Formula & Space group & experimental value & Functional & V/N [Å³/atom] \\
\hline
HfSSe & P3m1 & - & PET-OMat-S+D3(BJ) (machine-learned potential) & 22.9 \\
AsPSe$_3$Y$_4$ & P$\bar{6}$m2 & - & PBEsol & 26.4 \\
HfTe2 & P-3m1 & - & PBE+D3(BJ) & 28.5 \\
SrHfTa$_2$O$_8$ (strontium hafnium tantalum oxide) & Cm & - & PBEsol & 13.5 \\
HfTiO$_4$ (hafnium titanate) & Pmn2$_1$ & - & PBEsol & 18.5 \\
La$_4$O$_4$S$_3$Te & Cm & - & PBE & 20.7 \\
Na$_2$ZnSnO$_4$ (sodium zinc tin oxide) & C2/m & - & PBE & 11.9 \\
MgZnO$_2$ (magnesium zinc oxide) & P3m1 & - & r²SCAN+rVV10 & 11.7 \\
NbAsO$_5$ (niobyl arsenate) & P4/nmm & - & PBE & 13.6 \\
SeS$_2$ (selenium disulphide) & C2 & - & r²SCAN+rVV10 & 25.4 \\
LiAlO2 & P41212 & volume 10.52 Å³/atom (diffraction) & PET-MAD-S 1.6 (machine-learned potential) & 10.4 \\
chalcopyrite zinc germanium diphosphide & - & volume 20.05 Å³/atom (diffraction) & SevenNet-0 (machine-learned potential) & 20.5 \\
Mg$_3$SSe$_3$Zn & Cm & - & r2SCAN & 24.4 \\
Sc$_3$AlN$_4$ (scandium aluminum nitride) & R$\bar{3}$m & - & PET-OMat-S+D3(BJ) (machine-learned potential) & 10.5 \\
GeO$_4$Si & C222$_1$ & - & r2SCAN & 14.3 \\
rock-salt lithium iodide & - & volume 27.00 Å³/atom (diffraction) & PBEsol+D3(BJ) & 24.2 \\
beta-dilithium sulfate & - & volume 11.70 Å³/atom (diffraction) & PBEsol & 11.8 \\
BeZn$_2$F$_6$ (beryllium zinc fluoride) & C222 & - & r2SCAN & 18.5 \\
tetragonal strontium titanium oxide & I4/mcm & volume 11.84 Å³/atom (diffraction) & PBE+U & 12.4 \\
ZnCd$_3$Te$_4$ (zinc cadmium telluride) & P$\bar{4}$3m & - & PET-MAD-S 1.6 (machine-learned potential) & 33.4 \\
MgIn3 & R-3m & - & PBE & 25.4 \\
FeGa3 & P42/mnm & volume 16.12 Å³/atom (diffraction) & PET-OMat-S (machine-learned potential) & 16.1 \\
L10 iron palladium & - & - & MEAM (force field) & 13.6 \\
YMnSi & P4/nmm & - & PET-OMat-S (machine-learned potential) & 18.4 \\
Pb$_2$STe & P4/mmm & - & PBE & 31.6 \\
GeSi4C5 & R3m & - & PET-MAD-S 1.6 (machine-learned potential) & 10.7 \\
Hg$_2$SSe & P3m1 & - & PBEsol & 27.2 \\
Ni2GaSb & Pmn21 & - & PET-OMat-S (machine-learned potential) & 15.4 \\
MgZn2CdO4 & Pm & - & r2SCAN & 12.9 \\
Al$_3$AsGaPSb$_2$ & Pm & - & PBE+D4 & 25.1 \\
WMoO$_6$ (tungsten molybdenum oxide) & Imma & - & vdW-DF-cx & 14.1 \\
PdNiSi2 & Pmn21 & - & LDA & 13.0 \\